First-principles data

Task: estimate the HSE06 hybrid DFT result for a (010)-oriented GeSn2N4 surface [P2_1/m, #11] (8.3 Å thin film).
Answer: calculated E_g (direct) 1.077 eV

Task: estimate the GLLB-SC result for a (10-10)-oriented 4H-zinc selenide surface [P6_3mc, #186] (6.9 Å thin film).
Answer: calculated E_g (direct) 2.873 eV
Measurements on bulk ZnSe (zincblende, F-43m) find a band gap of 2.67 eV.

Task: estimate the DFT-LDA result for a (11-20) surface slab of NaYF4 (sodium yttrium fluoride) (≈8-Å-thick layer, film plane {110} in the underlying cubic frame, outermost Y exchanged for Sb).
Answer: calculated E_g (direct) 4.723 eV

Q: What does HSEsol give for LuCuS2 [P3m1, #156]?
A: The calculated E_g (direct) is 3.111 eV.

Q: What does DFT (PBEsol) give for GaB2As3 [Cmc2_1, #36]?
A: The calculated E_g (direct) is 1.246 eV.

Q: What does HSE06@PBE give for trigonal indium(III) sulfide [P-3m1, #164]?
A: The calculated E_g (direct) is 1.853 eV.
Experimentally, In2S3 (β, tetragonal, spinel type, I41/amd) has a smallest direct gap of 2.03 eV.

Task: estimate the r2SCAN+rVV10 result for the (110) surface of InSb (indium antimonide) (9.2 Å thin film).
Answer: calculated E_g (direct) 1.140 eV
When bulk InSb (F-43m) is measured, the band gap is 0.17 eV (298 K, direct).

Task: estimate the r2SCAN meta-GGA result for the (11-20) surface of Tl3Br2I [P-6m2] (9.1 Å film).
Answer: calculated E_g (direct) 2.771 eV

Task: estimate the DFT (PBE) result for a (100)-oriented SrZnPF surface [P4/nmm, #129] (6.1 Å thin film).
Answer: calculated E_g (direct) 0.934 eV

Q: What does PBE0@PBE give for InAl2N3 [Cmc2_1, #36]?
A: The calculated E_g (direct) is 4.125 eV.

Task: estimate the DFT (PBE) result for a (001)-oriented rock-salt silver chloride surface (13.6 Å thin film).
Answer: calculated E_g (direct) 2.336 eV
As measured, bulk AgCl (Fm-3m) has a smallest direct gap of 5.15 eV.

Q: What does PBE0@PBE give for strontiofluorite (strontium fluoride)?
A: The calculated E_g (direct) is 9.999 eV.

Q: What does HSE06@PBE give for a (100)-oriented BiAlO3 surface [C2/m, #12] (11.8 Å thin film)?
A: The calculated E_g (direct) is 3.782 eV.

Q: What does DFT (PBE) give for the (100) surface of TiSiO4 (titanium orthosilicate) [Cmmm, #65] (6.3 Å thin film)?
A: The calculated E_g (direct) is 3.362 eV.

Task: estimate the DFT (PBE) result for the (100) surface of alpha-KHF2 [I4/mcm] (13.7 Å film).
Answer: calculated E_g (direct) 7.213 eV

Q: What does HSE06 hybrid DFT give for vacancy-ordered double perovskite Cs2TeCl6 [Fm-3m]?
A: The calculated E_g (direct) is 3.696 eV.

Q: What does GLLB-SC give for Hf3S4Se2 [C2/m, #12]?
A: The calculated E_g (direct) is 1.665 eV.

Task: estimate the HSE06@PBE result for the (110) surface of zinc-blende GaAs [F-43m] (12.2 Å film).
Answer: calculated E_g (direct) 1.458 eV
Experiment gives bulk GaAs (cubic, F-43m) a band gap of 1.42 eV (direct).

Q: What does HSE06@PBE give for LiYNCl [R3m, #160]?
A: The calculated E_g (direct) is 4.781 eV.

Q: What does HSE06@PBE give for K2Pb2PSb [P3m1, #156] (remark: doubtful: the step to a band edge, which was taken from another method's bands, may not hold here)?
A: The calculated E_g (direct) is 0.525 eV.

Task: estimate the HSE06@PBE result for a (001)-oriented rock-salt cesium chloride surface (13.8 Å thin film).
Answer: calculated E_g (direct) 5.961 eV
Measurements on bulk CsCl (Pm-3m) find a band gap of 8.3 eV.

Q: What does HSE06@PBE give for a sheet of BiSbSeTe2 [Pm] (2 layers)?
A: The calculated E_g (direct) is 0.693 eV.

Q: What does HSE06+D3(BJ) give for the (110) surface of Li2ClF [P4/mmm] (16.5 Å film)?
A: The calculated E_g (direct) is 7.649 eV.

Q: What does HSEsol give for WSeTe [P6_3mc, #186]?
A: The calculated E_g (direct) is 1.921 eV.